DFT results

At the DD-r2SCANH level, GeBiTe3 [R-3] (+1.5% uniaxial strain along [1-100]) shows a calculated Eg of 0.83 eV.
At the M06-HF level, tetradymite (Bi2Te2S) [R-3m] (strained +2.25% in shear between [1-100] and [0001]) shows a calculated Eg of 5.21 eV. In the lab, unstrained Bi2Te2S (R-3m) shows a band gap of 0.22 eV (polycrystal, from the Seebeck coefficient against temperature).